LaPb3 (#166) was studied in HISS, where its calculated band gap equals 0.00 eV. Experimentally, LaPb3 (Pm-3m) has a band gap of 0 eV (a metal, no gap).
Within r2SCANh, delafossite AgInO2 (R-3m) (-1% uniaxial strain along [11-20]) is found to have a calculated band gap of 1.47 eV. Experiment gives unstrained AgInO2 (3-layer polytype, R-3m) a band gap of 2.05 eV (powder, diffuse reflectance).
NaCaClBr2 (Cmcm) was studied in DD-r2SCANH, where its calculated band gap equals 7.22 eV.
Within LDA, ScAlSi (#189) is found to have a calculated band gap of 0.00 eV.
2H-AgGaO2 was studied in TASK, where its calculated band gap equals 1.69 eV. In experiments on AgGaO2 (β, cristobalite type), the band gap is 2.18 eV.
Within BLYP, TiNbMoN3 (#8) is found to have a calculated band gap of 0.00 eV.
CaPdAl (#129) was studied in HSE06, where its calculated band gap equals 0.00 eV.
Within PBEsol, CsBaSb (#129) is found to have a calculated band gap of 1.01 eV.